Calculated properties

* InAlO₃ [R3c], (112̄0) slab, thickness t = 10.3 Å: MACE-MPA-0+D3(BJ) (machine-learned potential) specific surface energy 1.61 J m-2
* Sc2GaN3 [Immm], (010) surface, 4.5 Å film: DFT-PBE conduction band minimum below the vacuum level 2.63 eV
* BaSeS₃ [P2₁/m], (001) slab, thickness t = 13.6 Å: HSE06@PBE theoretical Eg (direct) 1.998 eV
* Al₃GaSbAs₃ [R3m]: GFN1-xTB (tight binding) vL (polycrystal) 4.322 km s⁻¹, polycrystalline transverse sound velocity 2.354 km s⁻¹, elastic Debye temperature θD 274.4 K
* TaRe₂ [I4/mmm], (110) slab, thickness t = 4.5 Å: DFT-PBEsol vacuum work function 4.64 eV
* cassiterite (SnO₂): DFT-PBEsol length of lattice vector a 4.771 angstrom, c 3.213 angstrom, theoretical density 6.844 g/cm3, mean nearest-neighbor separation 2.066 angstrom, shortest nearest-neighbor distance 2.066 angstrom [measured: a = 4.736, c = 3.187 Å (diffraction), density = 6950 kg/m³ (tetragonal, 293 K)]
* AuCuSn2 [P-3m1]: DFT-PBE E_f -0.12 eV per atom
* alpha-quartz SiO₂ [P3₁21], (0001) slab, thickness t = 11.0 Å: PW91 (remark: doubtful: it includes the strain energy of another functional's geometry) specific surface energy 2.17 J m-2 [measured: SiO2 (quartz, P3121): mean surface energy = 0.78 J/m² (powder)]
* Cu₅As₂O₁₀ [P1̄]: DFT-r2SCAN (remark: doubtful) net magnetic moment μ 0.18 μB/atom
* FePd [P6₃/mmc], neutral Fe vacancy, calculated in a cell of 36 atoms: DFT-PBEsol density of electronic states g(E) within roughly 0.4 eV on either side of the Fermi level 0.925 states/eV per atom, spin polarisation of the electronic states near the Fermi level -59.85 %, total spin moment per cell 54.33 μ_B, maximum local spin moment 2.913 μ_B
* CoNiSi2 [P21], (001) surface, 17.9 Å film: DFT-r2SCAN density of electronic states g(E) within roughly 0.2 eV on either side of the Fermi level 0.440 states/eV per atom
* Mo₂CoS₄ [C2/m]: DFT-PBEsol density of electronic states g(E) within roughly 0.2 eV on either side of the Fermi level 0.518 states/eV per atom
* CdInAlO₄ [Imma], Sb on the Cd site, 1 out of 4: DFT-PBEsol length of lattice vector a 5.941 angstrom, b 6.564 angstrom, c 8.813 angstrom, average of the 4 shortest interatomic distances from the doping site 2.165 angstrom, ΔV_atom/V_atom 1.174 %
* GaAs: revPBE theoretical highest occupied to lowest unoccupied eigenvalue gap 0.170 eV
* ordered Sn₀.₃₇₅Si₀.₆₂₅ [P1], neutral Si-on-Sn antisite defect (next to 1 Si and 3 Sn), 32-atom simulation cell, Si-rich chemical potentials: DFT-PBE (remark: doubtful: it includes the strain energy of another functional's geometry) formation enthalpy -0.09 eV
* HfZrP₂Cl₂ [Pm]: PBE+D3(BJ) E_f -1.15 eV per atom